First-principles data

r2SCAN run on AgCuAl2S4 (I-42m) finished: bulk over shear modulus = 2.87, longitudinal sound speed = 5.63 km/s, transverse sound speed = 2.75 km/s, mean sound speed = 3.08 km/s, Debye temperature = 340 K, minimum lattice thermal conductivity = 0.85 W/(m K)
r2SCAN run on MoNiRh2 (Pmmn) (remark: metallic, and in good metals electrons carry most of the heat) finished: bulk over shear modulus = 2.55, longitudinal sound speed = 6.13 km/s, transverse sound speed = 3.11 km/s, mean sound speed = 3.49 km/s, Debye temperature = 439 K, minimum lattice thermal conductivity = 1.2 W/(m K)
r2SCAN run on monoclinic Ba2GeO4 (P2_1/c, monoclinic) finished: bulk over shear modulus = 2.07, longitudinal sound speed = 4.47 km/s, transverse sound speed = 2.42 km/s, mean sound speed = 2.70 km/s, Debye temperature = 313 K, minimum lattice thermal conductivity = 0.78 W/(m K)
r2SCAN run on trigonal BaMgAsH (P3m1, trigonal) finished: bulk over shear modulus = 1.44, longitudinal sound speed = 4.26 km/s, transverse sound speed = 2.56 km/s, mean sound speed = 2.83 km/s, Debye temperature = 298 K, minimum lattice thermal conductivity = 0.65 W/(m K)
r2SCAN run on orthorhombic Pt2TiAl intermetallic (Pmmm, orthorhombic) (remark: metallic, and in good metals electrons carry most of the heat) finished: bulk over shear modulus = 2.58, longitudinal sound speed = 4.89 km/s, transverse sound speed = 2.47 km/s, mean sound speed = 2.77 km/s, Debye temperature = 335 K, minimum lattice thermal conductivity = 0.90 W/(m K)
r2SCAN run on rhombohedral RbScS2 (rubidium scandium sulfide) (R-3m, rhombohedral) finished: bulk over shear modulus = 1.59, longitudinal sound speed = 5.38 km/s, transverse sound speed = 3.14 km/s, mean sound speed = 3.49 km/s, Debye temperature = 358 K, minimum lattice thermal conductivity = 0.77 W/(m K)
r2SCAN+U run on orthorhombic FeOF (Pmn2_1, orthorhombic) finished: bulk over shear modulus = 2.45, longitudinal sound speed = 7.21 km/s, transverse sound speed = 3.70 km/s, mean sound speed = 4.15 km/s, Debye temperature = 554 K, minimum lattice thermal conductivity = 1.6 W/(m K)
r2SCAN run on SrCaPtAu (Amm2) (remark: metallic, and in good metals electrons carry most of the heat) finished: bulk over shear modulus = 2.23, longitudinal sound speed = 3.26 km/s, transverse sound speed = 1.72 km/s, mean sound speed = 1.93 km/s, Debye temperature = 194 K, minimum lattice thermal conductivity = 0.43 W/(m K)
r2SCAN+rVV10 run on hexagonal Nd3CuSnSe7 (neodymium copper tin selenide) (P6_3, hexagonal) finished: bulk over shear modulus = 2.19, longitudinal sound speed = 3.73 km/s, transverse sound speed = 1.99 km/s, mean sound speed = 2.22 km/s, Debye temperature = 225 K, minimum lattice thermal conductivity = 0.50 W/(m K)
r2SCAN run on orthorhombic SrIrIn2 intermetallic (Cmcm, orthorhombic) (remark: metallic, and in good metals electrons carry most of the heat) finished: bulk over shear modulus = 2.21, longitudinal sound speed = 3.34 km/s, transverse sound speed = 1.77 km/s, mean sound speed = 1.98 km/s, Debye temperature = 204 K, minimum lattice thermal conductivity = 0.46 W/(m K)
r2SCAN+rVV10 run on hexagonal BaPdSb (barium palladium antimonide) (P6_3/mmc, hexagonal) (remark: metallic, and in good metals electrons carry most of the heat) finished: bulk over shear modulus = 2.59, longitudinal sound speed = 3.59 km/s, transverse sound speed = 1.82 km/s, mean sound speed = 2.04 km/s, Debye temperature = 196 K, minimum lattice thermal conductivity = 0.42 W/(m K)
r2SCAN run on tetragonal Ba2CuGa3Ge4 (barium copper gallium germanide) (P-4m2, tetragonal) (remark: metallic, and in good metals electrons carry most of the heat) finished: bulk over shear modulus = 2.43, longitudinal sound speed = 3.83 km/s, transverse sound speed = 1.97 km/s, mean sound speed = 2.21 km/s, Debye temperature = 235 K, minimum lattice thermal conductivity = 0.55 W/(m K)
r2SCAN+rVV10 run on orthorhombic Ca5Al2Sb6 (calcium aluminum antimonide) (Pbam, orthorhombic) finished: bulk over shear modulus = 1.61, longitudinal sound speed = 4.33 km/s, transverse sound speed = 2.52 km/s, mean sound speed = 2.80 km/s, Debye temperature = 272 K, minimum lattice thermal conductivity = 0.55 W/(m K) [observed: longitudinal speed of sound 4.1 km/s (polycrystal, 300 K, ultrasonic), transverse speed of sound 2.4 km/s (polycrystal, 300 K, ultrasonic)]
r2SCAN run on La2CuGe3 (Fmmm) (remark: metallic, and in good metals electrons carry most of the heat) finished: bulk over shear modulus = 1.43, longitudinal sound speed = 4.84 km/s, transverse sound speed = 2.91 km/s, mean sound speed = 3.22 km/s, Debye temperature = 339 K, minimum lattice thermal conductivity = 0.74 W/(m K)
r2SCAN run on tetragonal BaMg9Pt2 intermetallic (I4_1/amd, tetragonal) (remark: metallic, and in good metals electrons carry most of the heat) finished: bulk over shear modulus = 2.40, longitudinal sound speed = 4.03 km/s, transverse sound speed = 2.08 km/s, mean sound speed = 2.33 km/s, Debye temperature = 247 K, minimum lattice thermal conductivity = 0.58 W/(m K)
r2SCAN run on triclinic La2Mo2O9 (lanthanum molybdenum oxide) (P1, triclinic) finished: bulk over shear modulus = 2.36, longitudinal sound speed = 4.91 km/s, transverse sound speed = 2.55 km/s, mean sound speed = 2.86 km/s, Debye temperature = 351 K, minimum lattice thermal conductivity = 0.95 W/(m K)
r2SCAN run on Na6H5F (C2/m) finished: bulk over shear modulus = 1.20, longitudinal sound speed = 5.95 km/s, transverse sound speed = 3.74 km/s, mean sound speed = 4.12 km/s, Debye temperature = 516 K, minimum lattice thermal conductivity = 1.3 W/(m K)
r2SCAN run on monoclinic AgBi3O6 (silver bismuth oxide) (P2/m, monoclinic) finished: bulk over shear modulus = 2.64, longitudinal sound speed = 3.79 km/s, transverse sound speed = 1.90 km/s, mean sound speed = 2.13 km/s, Debye temperature = 256 K, minimum lattice thermal conductivity = 0.68 W/(m K)
r2SCAN+U run on hexagonal SrFe12O19 (strontium iron oxide) (P6_3/mmc, hexagonal) finished: bulk over shear modulus = 2.44, longitudinal sound speed = 7.46 km/s, transverse sound speed = 3.84 km/s, mean sound speed = 4.30 km/s, Debye temperature = 579 K, minimum lattice thermal conductivity = 1.7 W/(m K)
r2SCAN run on tetragonal CaRu2Ga2B (calcium ruthenium gallium boride) (P4/mmm, tetragonal) (remark: metallic, and in good metals electrons carry most of the heat) finished: bulk over shear modulus = 1.60, longitudinal sound speed = 6.01 km/s, transverse sound speed = 3.51 km/s, mean sound speed = 3.89 km/s, Debye temperature = 461 K, minimum lattice thermal conductivity = 1.1 W/(m K)
r2SCAN run on Zn4B6O12Te (I-43m) finished: bulk over shear modulus = 2.16, longitudinal sound speed = 8.16 km/s, transverse sound speed = 4.37 km/s, mean sound speed = 4.88 km/s, Debye temperature = 672 K, minimum lattice thermal conductivity = 2.0 W/(m K)
r2SCAN run on tetragonal Ir3Zn5 intermetallic (I4/mmm, tetragonal) (remark: metallic, and in good metals electrons carry most of the heat) finished: bulk over shear modulus = 2.90, longitudinal sound speed = 4.53 km/s, transverse sound speed = 2.20 km/s, mean sound speed = 2.48 km/s, Debye temperature = 309 K, minimum lattice thermal conductivity = 0.87 W/(m K)
r2SCAN run on tetragonal Sc5Co4Au intermetallic (P4/mmm, tetragonal) (remark: metallic, and in good metals electrons carry most of the heat) finished: bulk over shear modulus = 1.74, longitudinal sound speed = 5.22 km/s, transverse sound speed = 2.98 km/s, mean sound speed = 3.31 km/s, Debye temperature = 388 K, minimum lattice thermal conductivity = 0.97 W/(m K)
r2SCAN+rVV10 run on C10H22O2Sn (P-1) finished: bulk over shear modulus = 1.84, longitudinal sound speed = 3.19 km/s, transverse sound speed = 1.79 km/s, mean sound speed = 2.00 km/s, Debye temperature = 292 K, minimum lattice thermal conductivity = 0.91 W/(m K)